Computed values

hexagonal InAl2N3 [P6_3mc, hexagonal] | PBEsol | volume 12.1 Å³/atom
C11b NbSi2 [I4/mmm, tetragonal] | PBE | volume 14.8 Å³/atom; vs observed: NbSi2 (P6222): volume = 14.60 Å³/atom (diffraction)
monoclinic InAl5P6 [Cm, monoclinic], ε_[010] = -2%, uniaxial | PBE | volume 21.5 Å³/atom
hexagonal TaW3C2 [P6_3/mmc, hexagonal], (10-10) plane strained biaxially by -0.75% | PET-OMat-S (machine-learned potential) | volume 12.9 Å³/atom
Hf2TiGeO8 [Cm], +0.5% biaxial strain in the (001) plane | SevenNet-0 (machine-learned potential) | volume 13.4 Å³/atom
monoclinic ordered ZnS0.5Se0.5 [Cm, monoclinic], (100) plane strained biaxially by -1% | MACE-MPA-0 (machine-learned potential) | volume 21.6 Å³/atom
rhombohedral HfTi6C2N5 [R3m, rhombohedral], (0001) plane strained biaxially by -3.6% | PBEsol | volume 9.3 Å³/atom
trigonal Zr8Al4CN3 [P-3m1, trigonal] | PBEsol | volume 16.3 Å³/atom
marcasite-type RuTe2 [Pnnm, orthorhombic] | PBE | volume 23.7 Å³/atom; vs observed: volume = 22.66 Å³/atom (diffraction)
trigonal Ti2TaCu3 [P3m1, trigonal], external pressure of 5 GPa | PET-MAD-S 1.6 (machine-learned potential) | volume 14.1 Å³/atom
Cd5S3Se2 [Cm], +3% biaxial strain in the (001) plane | PET-OMAD-S (machine-learned potential) | volume 26.5 Å³/atom
B2 NiAl, ε_[001] = +1.2%, uniaxial | MACE-MPA-0 (machine-learned potential) | volume 12.0 Å³/atom; vs observed: unstrained NiAl (Pm-3m): volume = 11.96 Å³/atom (diffraction)
tetragonal Cu15Al4 [P4/mmm, tetragonal], (001) plane strained biaxially by +3% | r2SCAN | volume 12.5 Å³/atom
orthorhombic PtAlPb [Imma, orthorhombic] | LDA | volume 18.9 Å³/atom
trigonal Sr3Nb2ZrO9 [P-3m1, trigonal] | PBEsol | volume 13.3 Å³/atom
SrLa [Pm-3m] | AM05 | volume 42.2 Å³/atom
rhombohedral InAlNSb [R3m, rhombohedral] | PBEsol | volume 21.4 Å³/atom
cubic PbSrHfZrO6 [F-43m, cubic] | PBEsol | volume 14.0 Å³/atom
cubic CoCr2O4 [F-43m, cubic], (111) plane strained biaxially by -1.5% | r2SCAN | volume 10.2 Å³/atom; vs observed: unstrained CoCr2O4 (Fd-3m): volume = 10.34 Å³/atom (diffraction)
HoCrAs [Pnma] | PBE | volume 18.8 Å³/atom
MnFeGa [P63/mmc] | PBEsol | volume 12.3 Å³/atom
rhombohedral SbAlSe2Te [R3m, rhombohedral] | LDA | volume 24.6 Å³/atom
C14 Laves phase NbFe2, (0001) plane strained biaxially by -1% | MEAM (force field) | volume 13.5 Å³/atom
orthorhombic Ti2TaVSi4 [Pmmm, orthorhombic], ε_[100] = +2.4%, uniaxial | PBEsol | volume 14.2 Å³/atom
trigonal TiSnS4 [P-3m1, trigonal] | LDA | volume 19.6 Å³/atom
TiTaSi2 [Pm] | r2SCAN | volume 15.1 Å³/atom
orthorhombic CdAgCu [Imma, orthorhombic] | MACE-MPA-0 (machine-learned potential) | volume 17.5 Å³/atom
calcite-type SrCO3, ε_[1-100] = +1.5%, uniaxial | r2SCAN | volume 14.5 Å³/atom; vs observed: unstrained SrCO3 (Pnma): volume = 12.95 Å³/atom (diffraction)
tetragonal CsSc2P2 [I4/mmm, tetragonal] | MACE-MPA-0 (machine-learned potential) (remark: doubtful: it relaxed to a cell whose proportions differ from the given one's by over 8%) | volume 29.7 Å³/atom
rhombohedral GaTaCGe [R3m, rhombohedral] | PBEsol | volume 16.1 Å³/atom
rock-salt SnTe [Fm-3m, cubic] | PBE | volume 32.7 Å³/atom; vs observed: volume = 31.11 Å³/atom (diffraction)
rhombohedral NbSi3CGe3 [R3m, rhombohedral] | PBE | volume 18.7 Å³/atom